DFT results

formula & space group & case & method & remark & result & lab value \\
\hline
trigonal Te & P3121 & - & MS2 & - & volume 33 Å^3/atom & volume = 33.77 Å³/atom (diffraction) \\
TiPS4 & - & two-dimensional structure, on the lattice of CrPS4 & DFT-PBEsol & - & near-Fermi-level density of states (DOS, window half-width ≈ 0.2 eV) 0.358 states/eV per atom; spin polarisation in the vicinity of the Fermi level -1.95 %; largest atomic spin magnetic moment 0.369 Bohr magnetons & - \\
RuNi3GeSi3 & R3 & - & DFT-PBEsol & - & ρ 7.619 g cm⁻³; average nearest-neighbor distance ⟨d_NN⟩ 2.378 Å; lattice parameter a 6.384 Å; lattice parameter c 8.039 Å; mean Ni-site bond distance (CN = 13) 2.603 Å & - \\
Re3As2S3 & No. 189 & - & DFT-PBE & doubtful: it includes the strain energy of another functional's geometry & heat of formation 0.3 eV per atom & - \\
AlInS3 & No. 194 & - & DFT-PBEsol & doubtful & wavenumber of the lowest-lying optical phonon at the Brillouin zone centre (negative if imaginary) -28.25 cm-1; average high-frequency dielectric constant 7.651; isotropically averaged refractive index n(λ → ∞) 2.766 & - \\
beta-V2Mn2O7 & No. 12 & +3% uniaxial strain along [100] & DFT-r2SCAN & - & net magnetic moment μ 0.9 μ_B/atom & - \\
Pb4Ge5C & No. 160 & - & DFT-PBE & - & computed energy gap 0.0 eV & - \\
scrutinyite-type SnO2 & - & - & LDA (VWN) & - & computed energy gap 0.9 eV & SnO2 (Pbcn): band gap = 3.74 eV (film, optical transmission) \\
Hg2SSe & No. 156 & - & Stillinger-Weber (force field) & - & shear modulus (VRH average) 21.28 GPa; Young's modulus E in the Hill approximation 57.05 GPa; elastic stiffness c11 89.75 GPa; elastic stiffness c12 46.87 GPa; elastic stiffness c13 42.14 GPa; elastic stiffness c33 93.54 GPa & - \\
CsCl-type FeSi & - & - & WC & - & bulk elastic modulus 251 GPa & bulk modulus = 225 GPa (powder, experimental equation of state to 67 GPa) \\
Ni3Pd2PtSi3 & No. 38 & +1.6% biaxial strain in the (010) plane, other dimensions held & DFT-PBE & - & average nearest-neighbor distance ⟨d_NN⟩ 2.389 Å; distance from silicon to the closest atom in its first coordination shell 2.339 Å; longest Si–X distance (X = first-shell neighbor) 2.648 Å & - \\
TaMoS3Se & P3m1 & +2% uniaxial strain along [1-100] & RPBE & - & computed energy gap 0.0 eV & - \\